Simulation summary

Within PET-MAD-S 1.6 (machine-learned potential), ordered Hf$_{0.25}$Zr$_{0.25}$Ti$_{0.5}$O$_2$ (C222) (remark: doubtful: the cell and its end members may not have kept one structure) is found to have an energy of mixing from HfTiO4 and ZrTiO4 in the I-4m2 structure of 0.675 meV/atom.
Within PBE+D3(BJ), Se$_4$SnV (P2/m) is found to have a mean spacing of the layers of 5.670 Å.
The (110) surface of L10 CoPt (P4/mmm) (9.4 Å film) was studied in PBEsol, where its surface energy equals 2.59 J/m2.
A Sb atom occupying a Co lattice site (SbCo) in CoO$_4$Rh$_2$ (I4$_1$/amd) (1 in 4) was studied in PBEsol+U (remark: doubtful: the moment doesn't fit the electron count, so bands are partly filled on this k-mesh), where its net spin moment of the cell equals 2.9 μB and its largest spin moment on one atom equals 2.595 μB.
Cu$_2$MoTi(100) (Pmn2$_1$) (8.8 Å film) was studied in vdW-DF, where its density of states within about 0.2 eV of the Fermi level equals 0.924 states/eV per atom.
Within PBE+D3(BJ), a sheet of Janus PtSSe (P3m1) (1 layer) is found to have a cleavage energy of 0.64 J/m2.
ordered Ga$_{0.25}$Sc$_{0.25}$Al$_{0.5}$N (Pm) was studied in PBE, where its mean electron mass equals 0.27 m_e.
Within PBEsol, neutral antisite Ga on the In sublattice (GaIn) (site 1 of 3) in Al$_4$GaIn$_7$N$_{12}$ (P3m1) (24-atom cell, from the pure elements) is found to have a defect formation energy of -1.15 eV.
ClCsITl (P4mm) was studied in PET-MAD-S 1.6 (machine-learned potential), where its volume equals 45.9 Å³/atom.
Ga6P3Sb2As (C2) was studied in PBE (remark: doubtful: the gap is so narrow that the bands may be inverted), where its hole mass (harmonic mean over directions) equals 0.061 m_e.
Within HSE06, a sheet of Bi2Sb2SeS2Te3 (remark: doubtful: it includes the strain energy of another functional's geometry) is found to have an energy of mixing from Bi2Sb2Se3Te3 and Bi2Sb2S3Te3 as such sheets of -2.960 meV/atom.
NbO$_4$Ti (I-4m2) was studied in PBEsol, where its lattice constant a equals 3.904 Å, its lattice constant c equals 9.560 Å, its density equals 4.668 g/cm³, its mean distance to the nearest neighbour equals 1.988 Å and its shortest distance between two atoms equals 1.988 Å.
A 2D sheet of Ga$_4$In$_2$S$_3$Se$_3$ was studied in PBEsol, where its energy of mixing from In2SeS and Ga2SeS as such sheets equals 8.969 meV/atom.
Within PBE, ordered Ta$_{0.5}$Nb$_{0.5}$N (Pc) is found to have a bulk modulus of 325 GPa.
V2NbB2C (P-3m1) was studied in r²SCAN, where its energy of formation equals -0.52 eV/atom.
AsGa$_4$N$_3$ (Cm) was studied in LAK, where its density of states within about 0.4 eV of the Fermi level equals 0.049 states/eV per atom.
A 2D sheet of GeSe$_4$Sn$_2$Te$_2$ was studied in HSE06+D3(BJ) (remark: doubtful: this k-mesh is coarse for a metal), where its work function equals 5.24 eV.
A neutral In self-interstitial (In$_{\mathrm{i}}$) in AsIn (P3m1) (36-atom cell) was studied in PBEsol, where its largest shift of a host atom equals 0.224 Å.
Within r²SCAN, N substituting for C in Y3C2I (P-3m1) (1 in 8) is found to have a substitution energy of -2.51 eV.
Within PBEsol, alpha-quartz O$_2$Si is found to have a volume of 12.9 Å³/atom. In the lab, O2Si (P3221) shows a volume of 12.55 Å³/atom (diffraction).
BNb$_2$P(11-20) (P6$_3$/mmc) (6.7 Å film) was studied in PBE, where its mean distance to the nearest neighbour equals 2.280 Å, its distance between the film's outermost nuclei equals 5.232 Å and its shortest distance between two atoms equals 2.190 Å.
Within SevenNet-0+D3(BJ) (machine-learned potential), an As atom occupying a S lattice site (AsS) (next to 1 Sn and 2 Zr) in S$_4$SnZr (P2/m) (1 in 16) is found to have a substitution energy of 1.76 eV.
monoclinic HfO$_2$(010) (5.2 Å film) was studied in PBE (remark: doubtful: it includes the strain energy of another functional's geometry), where its surface energy equals 2.56 J/m2.
Within PBE, Fe$_2$PdPt(110) (Pmmm) (8.7 Å film) is found to have a density of states within about 0.2 eV of the Fermi level of 0.893 states/eV per atom, a spin polarisation near the Fermi level of -62.34 % and a largest spin moment on one atom of 3.025 μB.